Computed values

formula	symmetry	case	experiment	theory	remark	result
NiAs-type NiSb	-	-	a = 3.938 Å (breithauptite, NiAs type, X-ray diffraction), density 8.74 g/cm³ (breithauptite, X-ray density)	PBE	-	unit cell dimension a 3.965 Å; lattice parameter c 5.155 Å; density 8.540 g/cm³; ⟨d_NN⟩ 2.602 Å; minimum nearest-neighbour distance for Ni 2.578 Å
Cd2Zn2SeSTe2	P3m1	on the lattice of Hg2Zn2SeSTe2	-	HSE06	-	computed lowest direct band-gap energy E_dir 1.611 eV
monoclinic InGaO3	C2/m	-	InGaO3 (P63/mmc): volume 11.42 Å³/atom (diffraction)	PBEsol	-	cell volume per atom 12 Å³/atom
InLiP2O6	C2, No. 5	-	-	MACE-MPA-0+D3(BJ) (machine-learned potential)	-	minimum optical phonon frequency ω_min at the Γ point (imaginary modes negative) -148.7 cm^-1
sodium cobalt oxide Na3CoO3	I-43m, No. 217	uniaxial ε_[001] = -2.25%, ε_⊥ = 0	-	SevenNet-l3i5 (machine-learned potential)	-	strain energy per atom 1.834 meV atom⁻¹; uniaxial stress (tension positive) -1.717 GPa
Be-V-Mn compound BeVMn	Ama2, No. 40	biaxially strained by +1% in the (001) plane	-	AM05	-	density of states within about 0.4 eV of the Fermi energy 0.840 states/eV per atom
Ti-Zn compound Ti3Zn	Pmm2, No. 25	biaxially strained by -1.5% in the (001) plane	-	PBE	-	computed bandgap energy 0.0 eV
RuCoPdSi6	Imm2	-	-	PBEsol	-	cell volume per atom 14 Å³/atom
ScGe2SbS5	-	sheet, +1% biaxial strain in its plane	-	TPSS	doubtful	ionisation energy 6.6 eV
bismuth iridium aluminum oxide Bi2IrAlO6	P4/mmm, No. 123	-	-	MACE-MPA-0 (machine-learned potential)	-	formation energy -1.4 eV/atom
PbZnNCl	P3m1	+1.5% biaxial strain in the (0001) plane	-	TASK	-	computed lowest direct band-gap energy E_dir 3.040 eV
potassium nickel selenide KNi2Se2	I4/mmm, No. 139	biaxially strained by +1.6% in the (001) plane	unstrained KNi2Se2 (I4/mmm): volume 20.49 Å³/atom (300 K, diffraction)	PBEsol	-	cell volume per atom 19 Å³/atom
La-Y compound LaY	P-6m2, No. 187	biaxially strained by +2.4% in the (0001) plane	-	PBEsol	-	cell volume per atom 34 Å³/atom
Mg4SnSiO8	F-43m	-	-	PBE+D3(BJ)	-	computed bandgap energy 3.2 eV
Ge3SiO8	C2/m	-1.6% uniaxial strain along [100]	-	PBEsol	-	strain energy per atom 1.504 meV atom⁻¹; uniaxial stress (tension positive) -3.300 GPa
barium titanium tin oxide Ba2TiSnO6	P4/mmm, No. 123	uniaxially strained by -0.75% along [100]	-	PBEsol	doubtful	harmonic mean of the directional hole effective masses 1.089 m_e
tantalum niobium nitride Ta2NbN3	P-62m, No. 189	uniaxially strained by +2% along [0001]	-	SevenNet-l3i5 (machine-learned potential)	-	strain energy per atom 6.916 meV atom⁻¹; uniaxial stress (tension positive) 9.570 GPa
CsSnF3	Pm-3m	-	CsSnF3 (P21/c): volume 22.72 Å³/atom (296 K, diffraction)	CHGNet 0.3.0 (machine-learned potential)	-	cell volume per atom 22 Å³/atom
lanthanum lead hafnium oxide La2PbHfO6	R-3, No. 148	under 3 GPa	-	r²SCAN	-	dilatation ΔV/V -3.022 %
barium strontium hafnium oxide BaSrHf2O6	R3m, No. 160	-	-	LDA	doubtful	⟨d_NN⟩ 2.193 Å
nickel aluminum germanide Ni9Al2Ge	P4/mmm, No. 123	biaxially strained by +1.5% in the (100) plane	-	PBEsol	-	cell volume per atom 11 Å³/atom
ordered Zr0.5Ti0.5Te2	Cmc21, No. 36	-	-	PBE+D3(BJ)	-	cell volume per atom 26 Å³/atom
BC2N	P2221	-1.6% biaxial strain in the (010) plane	-	PET-MAD-S 1.6 (machine-learned potential)	-	cell volume per atom 6 Å³/atom
La2ScAlO6	I4/m	+1.5% biaxial strain in the (100) plane	-	PET-MAD-S 1.6 (machine-learned potential)	-	strain energy per atom 5.881 meV atom⁻¹; mean in-plane stress σ_∥ (positive = tensile) 5.078 GPa